Simulation summary

## Ba2HgZnO4 in P2
PBE results
mh* (harmonic average over directions): 4.934 m_0

## Ag3AsSe3 in R3c, +1.5% biaxial strain in the (0001) plane, other dimensions held
PBE results
calculated band gap: 0.63 eV

## Pb2SnS2Te in Immm, -4.5% biaxial strain in the (001) plane
LDA results
volume per atom: 25.0 Å^3/atom

## 2H-Ge
Tersoff (force field) results
shear modulus (VRH average): 58.08 GPa
E_Hill: 138.8 GPa
elastic stiffness coefficient c11: 156.7 GPa
elastic stiffness coefficient c12: 39.43 GPa
elastic stiffness coefficient c13: 31.26 GPa
elastic stiffness coefficient c33: 164.9 GPa
experiment: Ge (Fd-3m): shear modulus = 54.8 GPa, Young's modulus = 132 GPa

## InCoNi in P63/mmc, pressure: 8 GPa
PBE results
cell length a: 4.271 angstrom
lattice parameter c: 5.082 angstrom
D_calc: 9.615 g cm⁻³
mean nearest-neighbor separation: 2.491 angstrom
shortest center-to-vertex distance in the In coordination polyhedron: 2.466 angstrom
distance from In to its farthest first-shell neighbor: 2.774 angstrom

## ordered Sn0.5Ge0.5O2 in Cmmm
HSE06@PBE results
calculated band gap: 2.35 eV

## Nb2Se5 in I4/mmm, at 4 GPa
SevenNet-0 (machine-learned potential) results
volume per atom: 37.2 Å^3/atom

## InAgSi2O6 in I-42m, at 12 GPa
SevenNet-l3i5+D3(BJ) (machine-learned potential) results
volume per atom: 8.8 Å^3/atom

## Ni2YSrO5 in P4/mmm
PBE+U results
cell length a: 3.844 angstrom
lattice parameter c: 7.550 angstrom

## AlGaAsSb in P3m1
PBEsol results
cell length a: 4.175 angstrom
lattice parameter c: 6.882 angstrom
D_calc: 4.688 g cm⁻³
mean nearest-neighbor separation: 2.521 angstrom
shortest center-to-vertex distance in the Sb coordination polyhedron: 2.606 angstrom
distance from Sb to its farthest first-shell neighbor: 2.646 angstrom

## CoAgCaAs2 in I-4m2, biaxial ε∥ = -0.75%, (110) plane
PBEsol results
remark: not the ground state
net magnetic moment μ: 0.17 μB per atom

## AuYOTe in P3m1
PBE results
heat of formation: -1.36 eV/atom

## ordered GeS0.25Se0.75 in P4/mmm
revTPSS results
heat of formation: -0.24 eV/atom

## L12 Sn3La
PET-OMat-S (machine-learned potential) results
volume per atom: 27.9 Å^3/atom
experiment: volume = 27.17 Å³/atom (diffraction)

## NiCo7 in Pmm2, biaxial ε∥ = -0.75%, (001) plane
WC results
density of states within about 0.2 eV of the Fermi energy: 0.828 states/eV per atom
DOS spin polarization near EF: -60.53 %
max. atomic spin moment ms: 1.656 μB

## BiNaCl4, nanosheet, +2% in-plane biaxial strain
PBEsol+D3 results
electron affinity (EA): 4.75 eV

## GeSi5N8 in I-4, -0.8% biaxial strain in the (001) plane
HSE06@PBE results
calculated Eg (direct): 5.270 eV

## AgInO in Cmme
PBE results
remark: doubtful: it includes the strain energy of another functional's geometry
heat of formation: -0.26 eV/atom

## Sn4Cd3MgO8 in P3m1
WC results
mh* (harmonic average over directions): 0.930 m_0

## α-AlNaO2 in R-3m
PBEsol results
calculated band gap: 4.67 eV

## MgHfN2 in I-42d
PBEsol results
lowest q = 0 optical phonon frequency ν_opt (minus sign if imaginary): 157.4 cm^-1
orientationally averaged electronic relative permittivity εr,∞: 5.770
long-wavelength refractive index n∞ averaged over polarisation directions: 2.402
signed birefringence (nε − nω): 0.101

## AgZr2C in P63/mmc, biaxial ε∥ = +0.5%, (0001) plane
PET-OMat-S (machine-learned potential) results
volume per atom: 17.5 Å^3/atom

## NiRuGe2 in Pmn21, pressure: 10 GPa
PBEsol results
calculated band gap: 0.00 eV

## ordered Ga0.125Al0.875 in Cmmm, uniaxial [010] strain of -3%
PBEsol results
volume per atom: 16.2 Å^3/atom

## ordered Hf0.8Zr0.2N in I4/mmm
PBEsol results
volume per atom: 11.5 Å^3/atom

## ReWS4 in P-3m1
vdW-DF-cx results
heat of formation: -0.86 eV/atom

## CaF2-type NiSi2, uniaxial [111] strain of -2%
PBE results
density of states within about 0.2 eV of the Fermi energy: 0.304 states/eV per atom
average vF: 6.669 10⁵ m/s
E_strain: 3.437 meV per atom
uniaxial tensile stress (negative in compression): -4.246 GPa

## Hf3CN2 in C2/m, biaxial ε∥ = -3%, (001) plane
PBEsol results
volume per atom: 11.1 Å^3/atom

## ordered AlAs0.5P0.5 in P3m1
PBE results
static dielectric constant κ: 11.0

## Ga2AlAsSb2 in Imm2
PBE results
incompressibility: 51 GPa

## AlGe2TaO6 in Fm-3m, at 8 GPa
BLYP results
calculated band gap: 2.13 eV

## ordered Sn0.75Ge0.25O2 in Pmmm
PBEsol results
distance from Ge to its farthest first-shell neighbor: 1.985 angstrom